{"compound": "CuPO3", "space_group": "Pma2, no. 28", "method": "r2SCAN", "mass per unit volume [g/cm³]": 3.08, "ΔE vs. competing phases [meV atom⁻¹]": 133, "energy of cohesion [eV atom⁻¹]": 4.80}
{"compound": "Sc2Zr2O7", "space_group": "Amm2, no. 38", "method": "r2SCAN", "net spin moment [μB/atom]": 0.00}
{"compound": "NaMgSiF7", "space_group": "Imma, no. 74", "method": "HSE06", "calculated band-gap energy [eV]": 9.76}
{"compound": "MnPdGe2", "space_group": "P21/c, no. 14", "method": "r2SCAN", "mass per unit volume [g/cm³]": 8.09, "ΔE vs. competing phases [meV atom⁻¹]": 42, "energy of cohesion [eV atom⁻¹]": 4.03, "DOS at the Fermi level [per eV per atom]": 0.37}
{"compound": "CdMn2UO6", "space_group": "P-1, no. 2", "method": "r2SCAN+U", "modulus of elasticity in shear [GPa]": 34, "Young's modulus [GPa]": 92}
{"compound": "LiMn2In", "space_group": "Fm-3m, no. 225", "method": "r2SCAN", "modulus of elasticity in shear [GPa]": 37, "Young's modulus [GPa]": 91}
{"compound": "aluminium vanadate", "space_group": "I-4, no. 82", "method": "G0W0 with the Bethe-Salpeter equation (from r2SCAN)", "lowest direct excitonic transition energy from G₀W₀ and the Bethe–Salpeter equation [eV]": 3.75, "calculated E_b of the optical-gap exciton [eV]": 2.96}
{"compound": "V2Mo2C3", "space_group": "C2/m", "system": "(201) surface", "method": "r2SCAN", "work function φ [eV]": 4.01}
{"compound": "RbYMgS3", "space_group": "Cmcm, no. 63", "method": "a learned potential, on a structure that the potential relaxed and DFT didn't", "equilibrium volume V_0 from ML force field relaxation only (no DFT relaxation) [Å³ per atom]": 26.21, "E_f (MLIP energy and geometry, not DFT-relaxed) [eV atom⁻¹]": -1.961, "machine-learned force field energy above the hull of competing phases (MLFF-optimised geometry, not optimised by DFT) [meV atom⁻¹]": 72}
{"compound": "Y2ZrGeTe6", "space_group": "R-3m, no. 166", "method": "r2SCAN+rVV10", "volume per atom [Å³ per atom]": 32.0}
{"compound": "lithium chloride", "space_group": "P63/mmc, no. 194", "method": "r2SCAN", "net spin moment [μB/atom]": 0.00}
{"compound": "ZnWN2 (0001) surface", "space_group": "P63mc, no. 186", "method": "r2SCAN", "surface energy per unit area [J m⁻²]": 1.99}
{"compound": "Lu3CuO6", "space_group": "P-1", "system": "(012) surface", "method": "r2SCAN+U", "surface energy per unit area [J m⁻²]": 1.25}
{"compound": "ZnNi2GeO5", "space_group": "P63/mmc, no. 194", "method": "r2SCAN+U", "mass per unit volume [g/cm³]": 6.25, "ΔE vs. competing phases [meV atom⁻¹]": 217}
{"compound": "indium monotelluride", "space_group": "P63/mmc, no. 194", "method": "r2SCAN+rVV10", "net spin moment [μB/atom]": 0.00}
{"compound": "V2Au3P3", "space_group": "Pmmn, no. 59", "method": "r2SCAN+rVV10", "mass per unit volume [g/cm³]": 10.75, "ΔE vs. competing phases [meV atom⁻¹]": 72, "energy of cohesion [eV atom⁻¹]": 4.42, "DOS at the Fermi level [per eV per atom]": 0.32}
{"compound": "SrSiN2", "space_group": "Cmce, no. 64", "method": "SCAN", "volume per atom [Å³ per atom]": 13.6, "observed": "SrSiN2 (P21/c): volume 13.81 Å³/atom (diffraction)"}
{"compound": "Co2AlGe", "space_group": "Fm-3m", "method": "r2SCAN", "K_0 [GPa]": 197}
{"compound": "cesium perchlorate", "space_group": "Cmcm, no. 63", "method": "a learned potential, harmonic, on a structure that the potential relaxed and DFT didn't", "MLIP-predicted lowest ω_opt(Γ) (< 0 if imaginary) [1/cm]": 5, "highest zone-centre mode wavenumber from an ML force field neglecting LO/TO splitting [1/cm]": 1191, "minimum phonon frequency over cell-doubling q-points with a machine-learned interatomic potential (negative values denote imaginary frequencies) [1/cm]": -22, "imaginary soft-mode frequency from an ML potential (most negative value, 0 if none) [1/cm]": -22, "MLIP maximum phonon frequency [1/cm]": 1191}
{"compound": "CrRuP (210) surface", "space_group": "Pnma, no. 62", "method": "r2SCAN", "surface energy per unit area [J m⁻²]": 1.90}
{"compound": "LiCo2Rh", "space_group": "P3m1, no. 156", "method": "r2SCAN", "enthalpy of formation [eV atom⁻¹]": -0.04}
{"compound": "CaMgCoSnS4", "space_group": "P3m1", "method": "r2SCAN", "mass per unit volume [g/cm³]": 3.47, "ΔE vs. competing phases [meV atom⁻¹]": 64, "energy of cohesion [eV atom⁻¹]": 4.17, "DOS at the Fermi level [per eV per atom]": 0.07}
{"compound": "HfMo4C5", "space_group": "I4/m, no. 87", "method": "r2SCAN", "K_0 [GPa]": 282}
{"compound": "RbNiO2", "space_group": "I-42d, no. 122", "system": "double counting: following, bands: pbesol, kelvin: 600", "method": "PBEsol+DMFT at 600 K", "magnetic-ion contribution to the states at the poorer edge of that gap [%]": 39}